Hf3ZrO8 (Pm), N substituting for O (site 2 of 8), 1 in 16; GW (G0W0@r2SCAN) (remark: doubtful); calculated widest band gap in the vicinity of the Fermi level 2.118 eV
cubic scandium sesquioxide; HISS; calculated widest band gap in the vicinity of the Fermi level 6.642 eV; calculated HOMO-LUMO gap 6.642 eV; vs experiment: band gap 6.0 eV (approximate)
Cd5SeTe4 (I-4m2), P substituting for Te (site 2 of 2), 1 in 12; hybrid DFT (HSE06) (remark: doubtful: the k-mesh, or the interpolation on it, may be too coarse); calculated widest band gap in the vicinity of the Fermi level 1.337 eV; vs experiment: undoped Cd5SeTe4 (alloy, F-43m): band gap 1.43 eV (photoluminescence)
4H-ZnS (P63mc), Bi substituting for S (site 2 of 2), 1 in 16; DD-r2SCANH (remark: doubtful); calculated widest band gap in the vicinity of the Fermi level 1.508 eV; total spin magnetic moment of the cell 0.000 μ_B; maximum site-projected spin moment 0.000 μ_B; vs experiment: undoped ZnS (4H, P63mc): band gap 3.85 eV
AgCd2GaS4 (Pmn21), I substituting for S (site 1 of 3), 1 in 16; BLYP+D3(BJ); calculated widest band gap in the vicinity of the Fermi level 1.174 eV; calculated HOMO-LUMO gap 0.000 eV; vs experiment: undoped AgCd2GaS4 (Pmn21): band gap 2.28 eV (single crystal, 297 K, optical absorption edge)
Al2Ga5Sb7 (No. 8), Si_Ga center (site 2 of 5), 1 in 15; hybrid DFT (HSE06); calculated widest band gap in the vicinity of the Fermi level 0.497 eV; calculated HOMO-LUMO gap 0.000 eV
Ga2Te5 (I4/m), Ir substituting for Te (3-fold site), 1 in 20; optB88-vdW; calculated widest band gap in the vicinity of the Fermi level 0.587 eV; calculated HOMO-LUMO gap 0.000 eV; vs experiment: Ga2Te5 (I4/m): smallest direct gap 1.36 eV (film, optical absorption corrected for scattering)
scheelite-type zirconium orthogermanate, Li_Ge center, 1 in 10; RS-DDH; calculated widest band gap in the vicinity of the Fermi level 3.759 eV; calculated HOMO-LUMO gap 0.960 eV; total spin magnetic moment of the cell 3 μ_B; maximum site-projected spin moment 0.572 μ_B
CdF6Rh (No. 148), neutral V_Rh center, 32-atom cell; DFT (LDA); calculated widest band gap in the vicinity of the Fermi level 1.493 eV; calculated HOMO-LUMO gap 0.000 eV
Pb2SnSTe2 (P-3m1), Se substituting for S, 1 in 4; hybrid DFT (HSE06); calculated widest band gap in the vicinity of the Fermi level 0.629 eV; calculated HOMO-LUMO gap 0.629 eV
BaNa2Se4Si (No. 121), neutral Se_Si center, 32-atom cell; r2SCAN+D4; calculated widest band gap in the vicinity of the Fermi level 1.423 eV; calculated HOMO-LUMO gap 1.423 eV
S7SeZr4 (No. 156), Ta_Zr center (site 2 of 4), 1 in 12; HSE06+D3(BJ) (remark: doubtful); calculated widest band gap in the vicinity of the Fermi level 0.779 eV; total spin magnetic moment of the cell 0.500 μ_B; maximum site-projected spin moment 0.147 μ_B
hexagonal digallium trisulfide (No. 169), Li_Ga center (site 1 of 2), 1 in 12; hybrid DFT (HSE06); calculated widest band gap in the vicinity of the Fermi level 2.911 eV; calculated HOMO-LUMO gap 2.911 eV; vs experiment: undoped Ga2S3 (Cc): band gap 3.2 eV
TiSiC2 (P-4m2); hybrid DFT (HSE06); calculated widest band gap in the vicinity of the Fermi level 1.623 eV; calculated HOMO-LUMO gap 1.623 eV
MnS4Sb2 (No. 2), Se_S center (site 4 of 4), 1 in 16; hybrid DFT (HSE06) (remark: not the ground state); calculated widest band gap in the vicinity of the Fermi level 1.572 eV; calculated HOMO-LUMO gap 1.572 eV; total spin magnetic moment of the cell 20 μ_B; maximum site-projected spin moment 4.483 μ_B; vs experiment: undoped MnS4Sb2 (phase not stated): band gap 1.0 eV (600 to 750 K, thermal gap, electrical conductivity)
AsCuGa2Se2 (No. 119); hybrid DFT (HSE06); calculated widest band gap in the vicinity of the Fermi level 0.962 eV; calculated HOMO-LUMO gap 0.962 eV
HfP2S6 (No. 43), Sn_P center, 1 in 8; hybrid DFT (HSE06); calculated widest band gap in the vicinity of the Fermi level 2.849 eV; calculated HOMO-LUMO gap 0.000 eV
AsO3Sc (No. 160); DFT-PBEsol; calculated widest band gap in the vicinity of the Fermi level 3.960 eV; calculated HOMO-LUMO gap 3.960 eV
carborundum (SiC), P_Si center in a sheet, 2.78% P; hybrid DFT (HSE06); calculated widest band gap in the vicinity of the Fermi level 2.169 eV; calculated HOMO-LUMO gap 0.955 eV; total spin magnetic moment of the cell 1 μ_B; maximum site-projected spin moment 0.157 μ_B
Cu2GeSe4Sr (No. 40), Bi_Ge center, 1 in 4; hybrid DFT (HSE06); calculated widest band gap in the vicinity of the Fermi level 1.197 eV; calculated HOMO-LUMO gap 0.000 eV
α-Ga4GeO8 (C2/m), P substituting for O (next to 1 Ga and 2 Ge), 1 in 24; r2SCAN+rVV10; calculated widest band gap in the vicinity of the Fermi level 1.194 eV; calculated HOMO-LUMO gap 1.194 eV
BaSrCu2S2F2 (P4mm), neutral S vacancy (site 2 of 2), 32-atom cell; DFT (r2SCAN); calculated widest band gap in the vicinity of the Fermi level 1.961 eV; calculated HOMO-LUMO gap 1.961 eV
SiO2 (C2/c), V substituting for Si (site 1 of 2), 16.7% V; hybrid DFT (HSE06); calculated widest band gap in the vicinity of the Fermi level 2.993 eV; calculated HOMO-LUMO gap 2.993 eV; total spin magnetic moment of the cell 1 μ_B; maximum site-projected spin moment 0.787 μ_B; vs experiment: undoped SiO2 (amorphous): band gap 8.8 eV (photoconductivity threshold taken as the gap)
Cd2Se3Zn (No. 157), Te_Se center (next to 3 Cd and 1 Zn), 1 in 18; DFT (LDA); calculated widest band gap in the vicinity of the Fermi level 0.354 eV; calculated HOMO-LUMO gap 0.354 eV; vs experiment: undoped Cd2Se3Zn (alloy, P63mc): band gap 1.99 eV (295 K, photoluminescence)
triclinic cupric tungstate, Re_Cu center, 1 in 4; hybrid DFT (HSE06) (remark: not the ground state; doubtful); calculated widest band gap in the vicinity of the Fermi level 0.960 eV; vs experiment: undoped CuWO4 (P-1): band gap 2.3 eV
In3GaSb4 (I-42m); hybrid DFT (HSE06); calculated widest band gap in the vicinity of the Fermi level 0.357 eV; calculated HOMO-LUMO gap 0.357 eV
scheelite-type barium tungsten oxide; hybrid DFT (HSE06); calculated widest band gap in the vicinity of the Fermi level 6.232 eV; calculated HOMO-LUMO gap 6.232 eV
platinous sulfide (PtS) (No. 84), Bi_Pt center (site 1 of 3), 6.25% Bi; hybrid DFT (HSE06); calculated widest band gap in the vicinity of the Fermi level 0.810 eV; calculated HOMO-LUMO gap 0.000 eV; vs experiment: undoped PtS (tetragonal, B17, P42/mmc): optical gap 0.8 eV (polycrystal)
MgO2Zn (No. 113); B3LYP; calculated widest band gap in the vicinity of the Fermi level 3.999 eV; calculated HOMO-LUMO gap 3.999 eV; vs experiment: Mg0.5Zn0.5O (alloy): band gap 4.5 eV (film, metastable solid solution)
BeCdSSe (No. 156), neutral V_S center, 36-atom cell; r2SCAN50; calculated widest band gap in the vicinity of the Fermi level 4.305 eV; calculated HOMO-LUMO gap 4.305 eV
Cu2GeS4Sr (No. 154); hybrid DFT (HSE06); calculated widest band gap in the vicinity of the Fermi level 2.424 eV; calculated HOMO-LUMO gap 2.424 eV; vs experiment: Cu2GeS4Sr (trigonal): band gap 2.8 eV
Ag2Cs3P2Rb (No. 6), neutral V_P center (9-fold site), 32-atom cell; PBEsol+D3; calculated widest band gap in the vicinity of the Fermi level 0.852 eV; calculated HOMO-LUMO gap 0.000 eV